| Crystal | Space group | System | Method | Remark | Result | measured |
|---|---|---|---|---|---|---|
| BiSbSTe2 | - | sheet | HSE06 | - | calculated smallest direct gap 1.551 eV | - |
| BiSbSe3 | Cc | - | PBE | - | effective mass of electrons 0.24 m₀ | - |
| ZrS2 | - | nanosheet | PBE+D3(BJ) | - | formation energy -1.57 eV/atom | - |
| 3R-MoSSe | R3m | - | LDA | - | formation energy -0.92 eV/atom | - |
| Cs2TlInCl6 | Fm-3m | 1 + 1 superlattice | PET-OMAD-S (machine-learned potential) | - | formation energy -1.53 eV/atom | - |
| CuAl2S4 | - | sheet, two layers, parallel, S over Cu | PBE+D3(BJ) | - | density of states within about 0.2 eV of the Fermi energy 0.306 states/eV per atom; interlayer binding energy of the bilayer 0.780 J m-2 | - |
| RuFe2 | Fmmm | - | RPBE | doubtful: it includes the strain energy of another functional's geometry | formation energy 0.14 eV/atom | - |
| Bi2Te3 | - | nanosheet, two layers, parallel, Te over a deeper Te | r²SCAN+rVV10 | - | conduction band minimum below the vacuum level 4.42 eV | - |
| InS | - | sheet, two layers, parallel, S over In | PBE0@PBE | - | calculated smallest direct gap 2.779 eV | - |
| Mn2NiCuSb2 | P-4m2 | - | PBE | - | calculated band gap 0.00 eV | - |
| ordered In0.5Ga0.5O | - | nanosheet, two layers, turned 180°, O over a hollow | HSE03 | doubtful: differences from other cells or methods may come from unequal k-meshes, smearings or other settings | calculated band gap 0.50 eV | - |
| AlCNi3 | Pm-3m | - | MACE-MPA-0 (machine-learned potential) | - | V/N 10.7 A^3/atom | - |
| HfVAl2Sb2 | F222 | - | LDA | - | density of states within about 0.4 eV of the Fermi energy 0.482 states/eV per atom | - |
| Fe4MnPtPd2 | Pmmm | 1 + 1 superlattice | PBEsol | - | V/N 12.8 A^3/atom | - |
| GeBi2SeTe3 | - | nanosheet | rev-vdW-DF2 | doubtful: the gap is so narrow that the bands may be crossed or inverted | calculated smallest direct gap 0.504 eV | - |
| Zr2Ti2NbWN6 | P3m1 | 1 + 1 superlattice | PBEsol | - | ρ_calc 8.496 g/cm^3; average nearest-neighbor distance 2.160 Å; lattice parameter a 3.083 Å; cell length c 15.18 Å; average bond length from Nb to its 6 closest atoms 2.195 Å; average bond length from W to its 6 closest atoms 2.158 Å | - |
| TiPd2NiSi4 | Pm | - | PBE | - | ρ_calc 6.219 g/cm^3; average nearest-neighbor distance 2.449 Å; lattice parameter a 5.808 Å; unit-cell edge length b 3.042 Å; cell length c 6.526 Å; β (conventional cell) 91.04 degrees | - |
| Zr2TaNbN4 | P21/m | 2 + 2 superlattice | AM05 | - | calculated band gap 0.00 eV | - |
| Cs2PdC2 | P-3m1 | - | r2SCAN | doubtful | effective mass of electrons 0.47 m₀ | - |
| TaS2 | - | nanosheet, two layers, turned 180°, S over a hollow | LDA (VWN) | - | density of states within about 0.2 eV of the Fermi energy 0.747 states/eV per atom | - |
| TiSeTe | - | nanosheet, two layers, parallel, Se over Se | PBE+D3(BJ) | - | lattice parameter a 3.575 Å; average nearest-neighbor distance 2.609 Å; thickness between the outermost atoms 9.576 Å; interlayer separation d (center to center) 6.260 Å | - |
| TiNbSiGe | Pmm2 | - | PBE | - | density of states within about 0.4 eV of the Fermi energy 0.594 states/eV per atom | - |
| AuAgInSn | Pmm2 | 1 + 1 superlattice | PBE | - | density of states within about 0.4 eV of the Fermi energy 0.335 states/eV per atom | - |
| Mg2CdAsP | Pmm2 | 1 + 1 superlattice | r2SCAN | doubtful: it includes the strain energy of another functional's geometry | formation energy -0.47 eV/atom | - |
| In2AlGaO6 | R3 | 1 + 1 superlattice | PBE | doubtful | harmonic average of the effective mass of holes over crystal directions 1.709 m₀ | - |
| Pt2NiPdGe4 | Pm | 2 + 2 superlattice | PBE | - | average bond length from Pd to its 10 closest atoms 2.741 Å; average bond length from Ni to its 10 closest atoms 2.665 Å | - |
| TaNbSeSTe2 | P3m1 | 1 + 1 superlattice | LDA | doubtful: the average over energy may be far from the value at the Fermi level itself, and can even change the other way | density of states within about 0.4 eV of the Fermi energy 0.740 states/eV per atom | - |
| ordered AlSb0.5As0.5 | P-4m2 | 1 + 1 superlattice | LDA | - | harmonic average of the effective mass of holes over crystal directions 0.199 m₀; VRH shear modulus G 36.78 GPa; Young's modulus (Voigt–Reuss–Hill average) 92.61 GPa | - |
| otavite (CdCO3) | R-3c | - | SevenNet-l3i5+D3(BJ) (machine-learned potential) | - | V/N 11.8 A^3/atom | volume = 11.39 Å³/atom (diffraction) |
| NiAs-type NiBi | - | - | LAK | - | density of states within about 0.4 eV of the Fermi energy 0.618 states/eV per atom | - |
| GaS | - | nanosheet, two layers, parallel, S over Ga | HSE06@PBE | - | calculated smallest direct gap 3.197 eV | - |
| LaSiGe | I-4m2 | 1 + 1 superlattice | PET-MAD-S 1.6 (machine-learned potential) | - | B0 64 GPa | - |